Simulation summary

Within LDA, a 2D sheet of monoclinic Mo$_{2}$Se$_{3}$Te (Cm) (2 monolayers) is found to have a theoretical smallest direct gap of 1.004 eV. In the lab, Mo2Se3Te (alloy, P63/mmc) shows an optical gap of 1.42 eV (1 layer, photoluminescence peak). Within PBEsol, a (001) slab of β-cesium chloride (10.3 Å slab) is found to have a theoretical smallest direct gap of 4.745 eV. Measurements on bulk CsCl (Pm-3m) find a band gap of 8.3 eV. Within HSE06@PBE, monoclinic PtSnS$_{2}$Se$_{2}$ (P2/m) is found to have a theoretical smallest direct gap of 1.670 eV. A (11$\bar{2}$0) slab of rhombohedral B$_{2}$NP (R3m) (8.6 Å slab) was studied in SCAN, where its theoretical smallest direct gap equals 1.198 eV. rhombohedral GeSiC$_{2}$ (R3m) was studied in HSE06@PBE, where its theoretical smallest direct gap equals 3.696 eV. Within PBE0@PBE, InGaAlN3 (P21) is found to have a theoretical smallest direct gap of 3.504 eV. Within HSE06@PBE, LiNbO2 (P63/mmc) is found to have a theoretical smallest direct gap of 2.378 eV. A 2D sheet of 1T-platinum diselenide (2 monolayers) was studied in MS2, where its theoretical smallest direct gap equals 0.938 eV.